Calculated properties

| compound | space group | system | experiment | theory | remark | result |
|---|---|---|---|---|---|---|
| C20H16Br4FeS8Se8 | P-1 | -0.5% uniaxial strain along [010] | - | rVV10 | - | average DOS within approximately ±0.4 eV of the Fermi level 0.124 states/eV per atom; spin polarization near the Fermi level -42.18 %; highest spin moment of any atom 3.595 μ_B |
| AsFe2I | R3m | at 6 GPa | - | HSE06 | doubtful | theoretical E_g 0.00 eV |
| B8 BaO | - | -1% biaxial strain in the (10-10) plane | unstrained BaO (phase not stated): electron mass = 0.59 m_e (600 K, Hall mobility) | r²SCAN | doubtful | conduction-band effective mass 0.56 m0 |
| C3H9ClSi | P21/m | - | a = 6.292, b = 7.735, c = 6.745 Å (single crystal, 157 K, single-crystal X-ray diffraction, on the paper's own axes) | HSE06+D3 | doubtful: two programs disagree under rVV10 | cell parameter a 6.274 Å; lattice constant b 7.617 Å; lattice parameter c 6.550 Å |
| Bi3CrS2Se6 | C2/m | on the lattice of CrSb3Se6S2 | - | mBEEF | - | theoretical E_g 0.00 eV |
| Al2BaO6Sn | R-3 | - | - | r²SCAN | - | conduction-band effective mass 0.46 m0 |
| Al2GeRu12 | I4/m | - | - | PBEsol | - | theoretical E_g 0.00 eV |
| Ca2YTe3 | P-3m1 | - | - | HISS | - | average volume per atom 31.0 A^3/atom |